{"formula": "Au1 In1 Zn1", "sg": "F-43m, #216", "xc": "SG4", "density of states within about 0.2 eV of the Fermi level [states/eV per atom]": 0.338, "mean Fermi velocity [10⁵ m/s]": 12.68}
{"formula": "CsCl-type VRu", "xc": "revTPSS", "density of states within about 0.4 eV of the Fermi level [states/eV per atom]": 1.628}
{"formula": "Al1 Cd1 Y4 Zn2", "sg": "R-3m, #166", "xc": "DFT (PBEsol)", "elastic constant C33 [GPa]": 138.9, "elastic constant C44 [GPa]": 31.49, "Poisson's ratio (Hill average)": 0.270, "longitudinal speed of sound in a polycrystal [km/s]": 4.488, "transverse speed of sound in a polycrystal [km/s]": 2.521, "elastic Debye temperature [K]": 293.7}
{"formula": "Ba1 Ca3 Zn2", "sg": "P4mm, #99", "xc": "DFT (PBEsol)", "density [g/cm³]": 3.417, "mean distance to the nearest neighbour [Å]": 3.179, "lattice constant a [Å]": 3.752, "lattice constant c [Å]": 13.40, "mean distance from the Ba site to its 13 nearest neighbours [Å]": 3.795}
{"formula": "wolframite-type MgMoO4", "xc": "r²SCAN+rVV10", "remark": "doubtful", "hole mass (harmonic mean over directions) [m_e]": 2.817}
{"formula": "Fe1 Te5", "sg": "C2/m, #12", "xc": "HSE06 hybrid DFT", "remark": "doubtful", "magnetic moment [μB/atom]": 0.00}
{"formula": "zinc blende GaN", "case": "at 12 GPa", "xc": "r2SCAN meta-GGA", "lattice constant a [Å]": 4.425, "density [g/cm³]": 6.417, "mean distance to the nearest neighbour [Å]": 1.916, "shortest distance from Ga to its first shell of neighbours [Å]": 1.916, "longest distance from Ga to its first shell of neighbours [Å]": 1.916, "change in volume [%]": -5.290, "experiment": "GaN (cubic, F-43m) at ambient pressure: a = 4.52 Å (300 K); GaN (zincblende, F-43m) at ambient pressure: density 6.095 g/cm³"}
{"formula": "δ-AuSn", "sg": "P63/mmc", "xc": "DFT (PBEsol)", "formation energy [eV/atom]": -0.21, "experiment": "formation enthalpy -0.158 eV per atom (at 273 K, by metal solution calorimetry)"}
{"formula": "Al1 As1 In2 P2", "sg": "P3m1, #156", "case": "-0.5% biaxial strain in the (0001) plane", "xc": "PET-OMat-S (machine-learned potential)", "volume [Å³/atom]": 25.2}
{"formula": "Co2N", "sg": "Pnnm", "case": "+1.8% shear strain between [001] and [100]", "xc": "PBEsol+DMFT", "largest lasting moment of a d shell in the paramagnet [μB]": 0.285, "largest instantaneous moment of a d shell [μB]": 1.544, "mass enhancement of the quasiparticles": 1.622}
{"formula": "Cd4 Hg1 Te5", "sg": "I-4m2, #119", "xc": "r2SCAN meta-GGA", "remark": "without LO-TO splitting", "highest zone-center phonon [cm-1]": 157}
{"formula": "Li2 Na1 Rb1 Te2", "sg": "P4mm, #99", "xc": "optB88-vdW", "electron effective mass [m_e]": 0.25}
{"formula": "Ba3 O1 Zn1", "sg": "Pm-3m, #221", "xc": "SevenNet-0 (machine-learned potential)", "formation energy [eV/atom]": -1.13}
{"formula": "Ta2W2Ti", "sg": "I4mm", "xc": "PBEsol+DMFT", "largest lasting moment of a d shell in the paramagnet [μB]": 0.189, "largest instantaneous moment of a d shell [μB]": 1.611, "mass enhancement of the quasiparticles": 1.050}
{"formula": "3R-InSe", "case": "at 2 GPa", "xc": "r²SCAN+D3(BJ)", "lowest optical phonon at the zone centre (negative if imaginary) [cm⁻¹]": 42.25, "mean lattice thermal conductivity at 300 K [W/(m K)]": 7.863, "lattice thermal conductivity across the c axis at 300 K [W/(m K)]": 10.21, "lattice thermal conductivity along the c axis at 300 K [W/(m K)]": 3.163, "mean lattice thermal conductivity at 300 K with a single isotope of each element [W/(m K)]": 8.022, "experiment": "InSe (R3m) at ambient pressure: thermal conductivity 8.5 W/(m K) (in the basal plane, 295 K, beam-offset time-domain thermoreflectance); InSe (γ, R3m) at ambient pressure: thermal conductivity 0.76 W/(m K) (along c), thermal conductivity 1.74 W/(m K) (along c)"}
{"formula": "Mg2Pd3As", "sg": "R-3m", "xc": "HSE06 hybrid DFT", "formation energy [eV/atom]": -0.74}